Simulation summary

1. PbTaS₂ (#194), under biaxial strain of -0.8% in the (0001) plane: DFT (PBE) average volume per atom 22 Å³/atom
2. Ge2Si3C3Sn2 (R3m): DFT-LDA average volume per atom 16 Å³/atom
3. CdCa₅O₆ (#8), -0.75% axial strain in the [100] direction: PBE0+D4 calculated band gap 4.5 eV
4. CoPd3Ge2Si2 (Pm), at 6 GPa: r2SCAN meta-GGA density of states N(E) averaged over approximately E_F ± 0.2 eV 0.270 states/eV per atom
5. GaIn₃Te₂Se₂ (#5): r2SCAN meta-GGA average volume per atom 31 Å³/atom
6. NbLaO₄ (#115), fixed YNbO₄ cell: r2SCAN meta-GGA mean nearest-neighbour distance 2.137 angstrom, mean La-site bond distance (CN = 4) 2.270 angstrom
7. B20 NiSi (P213): SevenNet-l3i5 (machine-learned potential) (remark: without LO-TO splitting) highest optical phonon frequency at Γ 329 cm⁻¹ [expt.: NiSi (Pnma): highest zone-centre phonon 398 cm⁻¹ (film, Raman scattering at room temperature)]
8. 24R-SiC, under biaxial strain of +3.6% in the (0001) plane: DFT-LDA lattice strain perpendicular to the (0001) planes -0.704 %
9. PbBrI (#160): GLLB-SC calculated band gap 4.1 eV
10. Nb₄Ti₄Si₅Ge₃ (#6): DFT (PBEsol) average volume per atom 15 Å³/atom
11. Sn₂In₄Au₃ (#164): SCAN average volume per atom 23 Å³/atom
12. Al₂NP (#187): PBE+D3(BJ) wavenumber of the lowest-lying optical phonon at the Brillouin zone centre (negative if imaginary) -279.6 cm⁻¹
13. ZnCd₅S₅Se (#3), -1.5% axial strain in the [001] direction: DFT-LDA directionally averaged hole effective mass (harmonic mean) 0.260 m₀
14. delta-WN (P-6m2), at 4 GPa: PET-MAD-S 1.6 (machine-learned potential) average volume per atom 10 Å³/atom [expt.: WN (P-6m2) at ambient pressure: volume 10.23 Å³/atom (diffraction)]
15. NbC (#225), fixed HfC cell: WC+SOC density of states N(E) averaged over approximately E_F ± 0.2 eV 0.425 states/eV per atom, Fermi velocity averaged over the Fermi surface 7.172 10⁵ m/s
16. Ga₆In₂Te₃Se₅ (#156), [1-100]–[0001] shear strain: +2.4%: PBE+D3(BJ) E(ε) − E(0) 0.490 meV per atom, shear component of the stress tensor 0.234 GPa
17. ZnSiN2 (R3m): PBE+D3 conduction-band effective mass 0.23 m₀
18. In₃GaP₂Sb₂ (#160): DFT (PBE) average volume per atom 30 Å³/atom
19. BeIBr (Ima2), -3.6% biaxial strain in the (001) plane, other dimensions held: r²SCAN+D3(BJ) calculated band gap 4.8 eV
20. AlCu₂Ag₂ (#71), under biaxial strain of +2.4% in the (100) plane: r2SCAN meta-GGA unit-cell parameter a 2.754 angstrom, lattice parameter b 3.766 angstrom, c 14.29 angstrom, density 8.285 g/cc, mean nearest-neighbour distance 2.672 angstrom, minimum first-shell distance around Al 2.754 angstrom
21. Hf₂GeSiO₈ (#6), [001]–[010] shear strain: +3%: HSE06@PBE calculated band gap 4.5 eV
22. Ga₂InScO₆ (#146), under biaxial strain of +2.4% in the (0001) plane: HSE06 hybrid DFT calculated minimum direct band gap 3.891 eV
23. SiSn (P-3m1): DFT (PBEsol) E_f 0.2 eV/atom
24. Al₂BiLaO₆ (#132): MACE-MPA-0 (machine-learned potential) average volume per atom 11 Å³/atom
25. BaCd2P2 (P-3m1), -1.6% biaxial strain in the (0001) plane: PBE+D3(BJ) average volume per atom 25 Å³/atom
26. AlIn3PSb3 (R3m): DFT (PBEsol) elastic tensor component C33 93.50 GPa, elastic tensor component C44 20.18 GPa, Poisson's ratio (Hill) 0.291, empirical Vickers hardness estimate 3.619 GPa, aggregate compressional wave velocity V_P 3.955 km/s, polycrystalline shear wave velocity 2.146 km/s
27. SnVS₄ (#156), under biaxial strain of -1% in the (0001) plane: PBE+D3(BJ) lattice strain perpendicular to the (0001) planes 0.606 %
28. Ga₂YLaO₆ (#164): DFT (PBE) average volume per atom 14 Å³/atom
29. InS, sheet, -2.4% uniaxial strain along a shortest lattice vector: HSE06 hybrid DFT CBM depth below vacuum 4.0 eV
30. Al₂GaPAs₂ (#156), +1% axial strain in the [0001] direction: DFT (PBEsol) (remark: doubtful) average ε_∞ 10.34, polarization-averaged long-wavelength refractive index 3.216
31. Co4Cr4Ge7 (I4/mmm): DFT (PBE) E_f 0.0 eV/atom
32. Al₆CuAuHf₄ (#12), biaxially strained by +1% in the (001) plane, cell otherwise fixed: PET-OMat-S (machine-learned potential) E(ε) − E(0) 3.157 meV per atom, average in-plane normal stress (+ tensile, − compressive) 2.891 GPa